{"compound": "monoclinic NbRhO4", "space_group": "P2/c", "system": "(010) surface plane, 11.4 Å film", "method": "HSE06", "computed band gap [eV]": 2.33}
{"compound": "Al3Ga5N4P4", "space_group": "P1", "method": "PBEsol+D3(BJ)", "computed band gap [eV]": 0.36}
{"compound": "tetragonal BiCu2Sc2", "space_group": "P4/mbm", "system": "(101) surface plane, 5.0 Å film", "method": "HSE06", "computed band gap [eV]": 0.00}
{"compound": "TaCo2Al5", "space_group": "P2/m", "method": "PBEsol", "computed band gap [eV]": 0.00}
{"compound": "InZnBa2", "system": "(110)-oriented slab, about 14 Å thick, with Ca for the outermost Ba", "method": "HSE06", "computed band gap [eV]": 0.00}
{"compound": "rhombohedral copper indium disulfide (CuInS2)", "space_group": "R3m", "system": "(11-20) surface plane, 9.7 Å film", "method": "N12-SX", "computed band gap [eV]": 0.99, "measured": "bulk CuInS2 (I-42d): band gap = 1.39 eV (powder, diffuse reflectance)"}
{"compound": "tetragonal Ni2PtMo", "space_group": "I-4m2", "method": "HSE06", "computed band gap [eV]": 0.00}
{"compound": "YIrZn", "space_group": "Cmcm", "system": "(100) surface, 8.3 Å film", "method": "HSE06", "computed band gap [eV]": 0.00}
{"compound": "orthorhombic Zr3As2", "space_group": "Pnma", "system": "(001) surface plane, 10.1 Å film", "method": "r2SCAN+D3(BJ)-ATM", "computed band gap [eV]": 0.00}
{"compound": "monoclinic thallium(I) hexafluoroantimonate (TlSbF6)", "space_group": "C2/m", "system": "(100) surface plane, 11.4 Å film", "method": "TASK", "computed band gap [eV]": 5.55}
{"compound": "In2ScPd3", "space_group": "P4/mmm", "method": "vdW-DF-cx", "computed band gap [eV]": 0.00}
{"compound": "tetragonal CrW", "space_group": "P4/nmm", "system": "(001) surface plane, 6.0 Å film", "method": "PBEsol", "computed band gap [eV]": 0.00}